formula	space group	case	method	remark	result	expt.
CdZn5O6	P3m1	-0.5% biaxial strain in the (0001) plane	GGA-PBE	doubtful: the gap is so narrow that the bands may be inverted	effective mass of electrons 0.08 mₑ	-
Si<sub>2</sub>CO<sub>6</sub>	C222	-	GGA-PBE	-	effective mass of electrons 0.55 mₑ	-
wurtzite indium mononitride	-	+1.2% shear strain between [0001] and [1-100]	PET-OMat-S+D3(BJ) (machine-learned potential)	-	lowest zone-center optical phonon frequency (negative if imaginary) 87.72 1/cm	-
Cd₃SSeTe	Cc, monoclinic	-	GGA-PBEsol	-	enthalpy of formation -0.50 eV atom⁻¹	-
GeBrI	-	sheet, +0.5% biaxial strain in its plane	HSE06@PBE	-	calculated band gap 3.04 eV	-
ordered MnSe<sub>0.5</sub>Te<sub>0.5</sub>	P-6m2	-0.8% biaxial strain in the (0001) plane	r2SCAN meta-GGA	-	largest atomic spin magnetic moment 4.240 Bohr magnetons	-
Al<sub>3</sub>AsP<sub>2</sub>	P3m1	-	DFT-LDA	-	enthalpy of formation -0.58 eV atom⁻¹	-
NiAs-type vanadium monophosphide	P6<sub>3</sub>/mmc	-	MACE-MPA-0 (machine-learned potential)	-	volume per atom 13.2 Å³/atom	volume 13.62 Å³/atom (diffraction)